{"formula": "Cr3CoS4Br4", "case": "nanosheet, -1.2% uniaxial strain along the shortest lattice vector", "xc": "HSE06", "calculated band gap [eV]": 1.04}
{"formula": "SnHfO4", "sg": "Pmn2_1", "xc": "PBEsol", "volume [Å³ per atom]": 12.3}
{"formula": "rutile vanadium(IV) oxide", "sg": "P4_2/mnm", "case": "+1% equibiaxial strain in (001)", "xc": "PBEsol", "density of states within about 0.2 eV of the Fermi level [states/eV per atom]": 0.526, "spin polarisation near the Fermi level [%]": 77.73, "largest spin moment on one atom [μB]": 1.001, "energy relative to the unstrained cell [meV/atom]": 2.488, "mean in-plane stress, positive in tension [GPa]": 4.361}
{"formula": "w-boron nitride", "experiment": "bulk modulus 400 GPa (wurtzite, 300 K)", "xc": "PET-OMat-S (machine-learned potential)", "bulk modulus [GPa]": 360}
{"formula": "LaFeO3 (lanthanum iron oxide)", "sg": "R-3c", "experiment": "LaFeO3 (Pnma): formation enthalpy -1374 kJ/mol (298 K)", "xc": "PBEsol", "energy of formation [eV per atom]": -2.51}
{"formula": "ZB gallium monoarsenide", "experiment": "band gap 1.42 eV (zincblende, 298 K)", "xc": "HSEsol", "calculated smallest direct gap [eV]": 1.355}
{"formula": "Gd2Ru3Tl9", "sg": "Cmcm", "xc": "PBE+U", "calculated gap between filled and empty bands at the mesh's k-points, which can be wider than the band gap (0 if under 0.1 eV) [eV]": 0.00}
{"formula": "LiCuInS3", "sg": "Imm2", "case": "under an applied pressure of 6 GPa", "xc": "PBEsol", "calculated band gap [eV]": 0.00}
{"formula": "WMoSSe3", "sg": "P3m1", "case": "-1% biaxial strain in the (0001) plane", "xc": "CHGNet 0.3.0+D3(BJ) (machine-learned potential)", "volume [Å³ per atom]": 19.0}
{"formula": "Mn3SnN", "sg": "Pm-3m", "experiment": "Mn3SnN (T1 tetragonal (c/a > 1)): ordered moment 3.5 μB (for Mn, Mn(III) site, approximate, preliminary data, neutron diffraction)", "xc": "PBEsol", "density of states within about 0.2 eV of the Fermi level [states/eV per atom]": 0.845, "spin polarisation near the Fermi level [%]": -25.12, "largest spin moment on one atom [μB]": 0.796}
{"formula": "TaNbO5", "sg": "Pmc2_1", "xc": "LDA+U", "mean electron mass [electron masses]": 0.63}
{"formula": "RhSi (rhodium monosilicide)", "sg": "P2_1/c", "case": "-2.4% [001] uniaxial strain", "xc": "PBE", "remark": "doubtful: the average over energy may be far from the value at the Fermi level itself, and can even change the other way", "density of states within about 0.2 eV of the Fermi level [states/eV per atom]": 0.085}
{"formula": "Ag2Ge2O3", "sg": "R-3m", "case": "under an applied pressure of 6 GPa", "xc": "HSE06@PBE", "calculated band gap [eV]": 2.20}
{"formula": "GeSi3", "sg": "P-4m2", "case": "+3.6% equibiaxial strain in (100)", "experiment": "Si0.75Ge0.25 (diamond-type random alloy, Fd-3m): highest zone-centre phonon 502 cm⁻¹ (film, 300 K, Raman scattering)", "xc": "GFN1-xTB (tight binding)", "remark": "without LO-TO splitting", "top optical phonon [cm⁻¹]": 407}
{"formula": "Ni2HgSn", "sg": "P6mm", "xc": "PBEsol", "density [g/cm³]": 10.76, "mean distance to the nearest neighbour [Å]": 2.590, "lattice constant a [Å]": 5.205, "lattice constant c [Å]": 8.615}
{"formula": "CoPtGeSi", "sg": "P2_1", "case": "+1.2% [100] uniaxial strain", "xc": "PBE", "volume [Å³ per atom]": 13.9}
{"formula": "GeAsSe", "case": "nanosheet, +2% in-plane uniaxial strain perpendicular to the shortest lattice vector, other dimensions fixed", "xc": "SevenNet-l3i5 (machine-learned potential)", "lowest optical phonon at the zone centre (negative if imaginary) [cm⁻¹]": 20.29}
{"formula": "NbMoSe3Te", "sg": "P3m1", "xc": "rev-vdW-DF2", "energy of formation [eV per atom]": -0.63}
{"formula": "NbSi5C3Ge3", "sg": "P3m1", "xc": "PBEsol", "energy of formation [eV per atom]": 0.14}
{"formula": "In3GaTe4", "sg": "P3m1", "xc": "PBE+D3(BJ)", "energy of formation [eV per atom]": -0.26}
{"formula": "AgI (silver monoiodide)", "sg": "Fm-3m", "experiment": "AgI (P6mm): volume 34.45 Å³/atom (diffraction)", "xc": "PET-OMat-S (machine-learned potential)", "volume [Å³ per atom]": 29.0}
{"formula": "GaScO3", "sg": "Cm", "xc": "PBEsol", "density [g/cm³]": 4.829, "mean distance to the nearest neighbour [Å]": 1.944, "lattice constant a [Å]": 11.78, "lattice constant b [Å]": 3.090, "lattice constant c [Å]": 6.418, "β of the conventional cell [°]": 106.7}
{"formula": "LiSnNO", "sg": "Pca21", "xc": "MACE-MPA-0 (machine-learned potential)", "energy of formation [eV per atom]": -0.98}
{"formula": "α-GeTe", "sg": "R3m", "xc": "PBE", "energy relative to the rocksalt structure [meV/atom]": -18.92}